Simulation summary

NbCo2Cu (P4/mmm) was studied in PW91, where its DOS near EF (about ±0.2 eV) equals 0.647 states/eV per atom and its mean magnitude of the group velocity on the Fermi surface equals 1.756 10⁵ m/s.
AlB2-type niobium diboride was studied in RPBE, where its DOS near EF (about ±0.2 eV) equals 0.333 states/eV per atom and its mean magnitude of the group velocity on the Fermi surface equals 8.302 10⁵ m/s.
diamond cubic tin (biaxially strained by +0.75% in the (110) plane) was studied in PW91, where its DOS near EF (about ±0.2 eV) equals 0.090 states/eV per atom, its E_strain equals 0.864 meV atom⁻¹ and its average in-plane stress (tensile positive) equals 0.519 GPa.
CsCl-type YIn was studied in LDA, where its DOS near EF (about ±0.2 eV) equals 0.460 states/eV per atom, its mean magnitude of the group velocity on the Fermi surface equals 4.044 10⁵ m/s, its G_VRH equals 24.15 GPa, its VRH-averaged elastic modulus E equals 65.02 GPa, its second-order elastic constant C11 equals 79.05 GPa and its second-order elastic constant C12 equals 66.25 GPa.
RuO2 (P42/mnm) was studied in LDA, where its DOS near EF (about ±0.2 eV) equals 0.567 states/eV per atom.
Ga1 N2 Ta1 (P3m1, no. 156) was studied in LDA, where its DOS near EF (about ±0.2 eV) equals 0.427 states/eV per atom and its mean magnitude of the group velocity on the Fermi surface equals 3.934 10⁵ m/s.
fcc platinum (biaxially strained by +2.4% in the (001) plane) was studied in LDA, where its DOS near EF (about ±0.2 eV) equals 1.741 states/eV per atom, its mean magnitude of the group velocity on the Fermi surface equals 4.365 10⁵ m/s, its directionally averaged bare plasma frequency equals 8.936 eV, its ωp (basal plane) equals 8.895 eV, its intraband plasma frequency ωp (E ∥ c) equals 9.018 eV and its direction-averaged ρλ equals 3.503 10⁻¹⁶ Ω m². In the lab, unstrained Pt (Fm-3m) shows a plasma energy of 5.1 eV and a plasma energy of 5.15 eV (Drude fit by eye to infrared optical constants). In the lab, unstrained Pt (fcc, Fm-3m) shows a plasma energy of 5.15 eV (optical).
Within WC, Cu2Al3 (P-3m1) (+2% biaxial strain in the (0001) plane, other dimensions held) is found to have a DOS near EF (about ±0.2 eV) of 0.281 states/eV per atom.
Within LDA, Ba1 Zn1 (Pm-3m, no. 221) (lattice fixed to that of BaCd) is found to have a DOS near EF (about ±0.2 eV) of 0.777 states/eV per atom and a mean magnitude of the group velocity on the Fermi surface of 5.910 10⁵ m/s.
Within PBE, HfMoSi4 (P4/mmm) is found to have a DOS near EF (about ±0.2 eV) of 0.281 states/eV per atom.
Au1 Cu2 In1 (P-3m1, no. 164) was studied in LDA+SOC (remark: doubtful), where its DOS near EF (about ±0.2 eV) equals 0.371 states/eV per atom and its mean magnitude of the group velocity on the Fermi surface equals 7.223 10⁵ m/s.
CsCl-type IrAl was studied in PBEsol (remark: doubtful), where its DOS near EF (about ±0.2 eV) equals 0.266 states/eV per atom and its mean magnitude of the group velocity on the Fermi surface equals 4.583 10⁵ m/s.